formula, space group, measured, theory, result
Zn₃Co₄Nb₂, #12, -, r²SCAN, theoretical band gap 0.00 eV
C₇H₇ClN₂, #9, "volume = 10.54 Å³/atom (293 K, diffraction)", r²SCAN+rVV10, mean atomic volume 10.0 Å3/atom
C20H39N5O7, P1, -, HSE, theoretical band gap 5.92 eV
PdSO₃, #12, -, r²SCAN + spin-orbit coupling, "bandgap (r2SCAN, SOC included) 0.74 eV"
In₂Sc₅Sb, #140, -, r²SCAN, density of electronic states at ε_F 0.73 per eV per atom
NbRb₂Cl₆, #139, -, r²SCAN+rVV10, ΔE_hull 0.0 meV/atom; crystal binding energy relative to isolated atoms 3.82 eV/atom; crystallographic density D_x 3.20 g/cm³
TlNa₂BO₃, #59, -, r²SCAN, n-type DOS effective mass 1.6 m₀; N_C (300 K) 5.1e+19 per cm³; gap to the next-higher conduction band 0.00 eV; m_h 0.91 m₀; hole density-of-states effective mass 1.9 m₀; effective density of states in the valence band at 300 K 6.8e+19 per cm³
YCoIr, Imma, -, r²SCAN, crystallographic density D_x 11.2 g/cm³
OsFe₂BiO₈, #65, -, HSE, maximum absolute local magnetic moment on Fe (atomic-sphere integration) 4.01 Bohr magnetons; maximum absolute local magnetic moment on Os (atomic-sphere integration) 0.49 Bohr magnetons; maximum absolute local magnetic moment on O (atomic-sphere integration) 0.12 Bohr magnetons
Au₂Mg₃, #164, -, r²SCAN, real permittivity ε′ at 633 nm -5.5; Im(ε) at 633 nm 23
UK₃Sb₃Se₈, #166, -, r²SCAN+rVV10, net magnetic moment μ 0.00 μB/atom
HP-Bi₂O₃, -, -, r²SCAN, average atomic basin volume of bismuth from Bader analysis 19.2 Å3; average atomic basin volume of oxygen from Bader analysis 13.9 Å3
Al₃ZnAg₃, #160, -, r²SCAN, width of the energy range where the principal components of Re ε differ in sign 0.00 eV; average interband dielectric loss factor ε″ over the 800–2500 nm band 30
PdNiLiF₆, #102, -, r²SCAN+U, occupation n_3d per Ni atom 8.1; occupied Ni 3d band center relative to the valence band maximum -2.59 eV; occupation n_4d per Pd atom 7.9; occupied Pd 4d band center relative to the valence band maximum -2.97 eV; occupation n_2p per F atom 5.6; occupied F 2p band center relative to the valence band maximum -3.99 eV
Bi₂PtPd₃, #71, -, r²SCAN, width of the energy range where the principal components of Re ε differ in sign 0.00 eV; average interband dielectric loss factor ε″ over the 800–2500 nm band 49
Ce₂S₃F, #72, -, r²SCAN, mean atoms-in-molecules (AIM) charge on Ce 2.07 e; mean atoms-in-molecules (AIM) charge on S -1.11 e; mean atoms-in-molecules (AIM) charge on F -0.79 e